{"compound": "Ga3 Rh1 Sc2", "space_group": "#194", "method": "r²SCAN+rVV10", "V/N [Å³/atom]": 16.5}
{"compound": "Ge1 Ru5 Si4(110)", "space_group": "#123", "system": "6.2 Å slab", "method": "PET-OMAD-S (machine-learned potential)", "γ_surf [J/m2]": 1.71}
{"compound": "Co1 O4 V1(100)", "space_group": "#12", "system": "5.5 Å slab", "method": "PBEsol", "γ_surf [J/m2]": 0.75}
{"compound": "Al1 B2 Fe2", "space_group": "#127", "method": "PBEsol", "DOS within ~0.2 eV of EF [states/eV per atom]": 0.452, "near-EF spin polarization [%]": -33.31, "maximum local spin moment [Bohr magnetons]": 1.311, "measured": "Al1 B2 Fe2 (Cmmm): ordered moment 1.22 μB (for Fe, 5 K, SQUID saturation magnetization per Fe atom)"}
{"compound": "Fe1 Ta6 V1", "space_group": "#139", "system": "v_{Fe}⁰, 32-atom host supercell, chemical potentials taken from the elemental phases", "method": "PBEsol", "energy of formation [eV]": 3.29}
{"compound": "BiSbSe2Cl2", "space_group": "Pm", "method": "MACE-MPA-0+D3(BJ) (machine-learned potential)", "G_Hill [GPa]": 6.32, "E_VRH [GPa]": 16.69, "mixing energy relative to SbSeCl and BiSeCl in the P21/m structure [meV atom⁻¹]": 3.067, "ν_VRH": 0.321}
{"compound": "MnAlTe4", "space_group": "P2/m", "method": "optB88-vdW", "net magnetization [Bohr magnetons per atom]": 0.46}
{"compound": "Ti2Ta2C3", "space_group": "P-1", "method": "PET-MAD-S 1.6 (machine-learned potential)", "V/N [Å³/atom]": 12.1}
{"compound": "Ir1 Sn2", "space_group": "#225", "system": "vanadium dopant on a tin site, substituted fraction x = 1/16", "method": "rev-vdW-DF2", "DOS within ~0.4 eV of EF [states/eV per atom]": 0.443}
{"compound": "InGa2NAs2", "space_group": "Imm2", "system": "Si substituting for Ga (next to 4 As), 25% Si", "method": "r2SCAN", "DOS within ~0.4 eV of EF [states/eV per atom]": 0.175}
{"compound": "In1 La12 Sn3", "space_group": "#123", "method": "r2SCAN", "DOS within ~0.4 eV of EF [states/eV per atom]": 1.165}
{"compound": "Mg1 S3 Y2", "space_group": "#164", "system": "Y_{i}⁰, 24-atom host supercell, chemical potentials taken from the elemental phases", "method": "LDA", "remark": "doubtful: it includes the strain energy of another functional's geometry", "energy of formation [eV]": 3.40}
{"compound": "Co1 Mg2 Sc2(110)", "space_group": "#139", "system": "8.8 Å slab", "method": "PET-OMat-S (machine-learned potential)", "γ_surf [J/m2]": 0.98}
{"compound": "O4 Si1 Sn1", "space_group": "#65", "system": "Ge_{Sn}, substituted fraction x = 1/4", "method": "PBEsol", "calculated largest spacing between adjacent energy levels near the Fermi level [eV]": 2.291, "calculated energy gap between occupied and unoccupied states [eV]": 2.291}
{"compound": "In1 La2 Rh2(100)", "space_group": "#127", "system": "11.4 Å slab", "method": "HSE12", "DOS within ~0.2 eV of EF [states/eV per atom]": 0.430}
{"compound": "N8 Ti7 Zr1", "space_group": "#65", "system": "S_{N} (site 1 of 3), substituted fraction x = 1/16", "method": "HSE06", "DOS within ~0.4 eV of EF [states/eV per atom]": 0.326}